Calculated properties

Compound; Space group; System; experiment; Theory; Remark; Result
SSeV; -; atomically thin sheet; -; rSCAN; doubtful; E_vac − EF 5.37 eV
BST 50/50; Cm; -; BaSrTi2O6 (alloy, Pm-3m): smallest direct gap 3.96 eV (film, optical transmittance); GW (G₀W₀@PBE); -; computed direct gap Eg,dir 3.814 eV
Ga5NSb4; Imm2; -; -; PBE; -; electronic density of states near the Fermi level (within about 0.2 eV) 0.097 states/eV per atom
In4PAs3; I-42m; -; -; GFN1-xTB (tight binding); -; volume 27.7 Å³ per atom
lead hafnium oxide; P4mm; in the unit cell of PbTiO3; unstrained PbHfO3 (perovskite, Pbam): band gap 3.4 eV (optical measurement); GLLB-SC; -; computed direct gap Eg,dir 4.482 eV
Ag2Pd7Sn3 intermetallic; P3m1; -; -; PBEsol; -; formation energy from the elements -0.39 eV per atom
O7P2V; P21; -; -; PBE; -; "shortest center-to-vertex distance in the P coordination polyhedron 1.519 Å; d_max from P to its first coordination shell 1.619 Å"
Co2O7Si2Tl2; Ama2; -; -; PBE+U; -; volume 14.8 Å³ per atom
stannous telluride; P-6m2; -; SnTe (rock salt, Fm-3m): density 6.44 g/cm³ (300 K); PBE; -; "density ρ 6.214 g/cm3; avg. NN distance rNN 3.228 Å; cell length a 4.269 Å; c-axis lattice parameter 4.171 Å; average Sn-site bond length (6 nearest neighbors) 3.228 Å"
Na2LiInF6 (sodium lithium indium fluoride); Fm-3m; -; -; PET-OMAD-S (machine-learned potential); -; volume 13.1 Å³ per atom
Er2Si2O7; C2/m; -; -; rigid-ion Morse (force field); -; bulk modulus K 148 GPa
Ru3Ni intermetallic; Pmmm; under 7.5 GPa; -; rev-vdW-DF2; -; "electronic density of states near the Fermi level (within about 0.2 eV) 1.208 states/eV per atom; avg. Fermi velocity vF 3.792 10⁵ m/s"
ordered In0.6Ga0.4Sb; R3m; +0.75% equibiaxial strain in (0001); -; MACE-MPA-0 (machine-learned potential); -; "E_strained − E_unstrained 1.063 meV atom⁻¹; average in-plane stress (σxx + σyy)/2 (tensile > 0) 0.670 GPa"
CrO2S2V; Cmmm; -; -; MACE-MPA-0 (machine-learned potential); -; bulk modulus K 114 GPa
TiTaNbCo9 intermetallic; P4mm; -; -; PW91; -; volume 11.7 Å³ per atom
CaPb2 intermetallic; P63/mmc; -3% equibiaxial strain in (0001); -; PBEsol; -; volume 30.3 Å³ per atom
PbAl2TiO6 (lead aluminum titanium oxide); I-42m; under 5 GPa; -; PBE; -; "cell length a 5.240 Å; c-axis lattice parameter 7.379 Å; density ρ 6.639 g/cm3; avg. NN distance rNN 1.974 Å; shortest center-to-vertex distance in the O coordination polyhedron 1.845 Å; d_max from O to its first coordination shell 1.995 Å"
wurtzite CdS; P63mc; +2.25% shear strain between [11-20] and [0001]; unstrained CdS (P63mc): band gap 2.4 eV (bulk); LDA; -; computed band gap Eg 1.01 eV
B8C4GdLa; I4/mmm; -; -; LDA; -; "density ρ 5.694 g/cm3; avg. NN distance rNN 1.743 Å; cell length a 5.845 Å; c-axis lattice parameter 7.353 Å; average Gd-site bond length (24 nearest neighbors) 2.924 Å"
BaLu2Co2O7 (barium lutetium cobalt oxide); C2/m; -; -; PBE+U; -; magnetic moment 0.33 μB/atom
hexagonal boron nitride; -; +0.75% uniaxial deformation along [0001]; -; LDA; -; "E_strained − E_unstrained 0.073 meV atom⁻¹; σ (uniaxial, tension positive) 0.339 GPa"
CGe3Si4; Pm; -; -; PBEsol; -; volume 18.3 Å³ per atom
LiCdBi; F-43m; -; -; PET-OMat-S (machine-learned potential); -; softest optical mode frequency at q = 0 (negative if unstable) 104.6 1/cm
InGaO3 (indium gallium oxide); R-3; +1% biaxial strain parallel to (0001), zero out-of-plane strain; -; r²SCAN; -; electron effective mass 0.20 m₀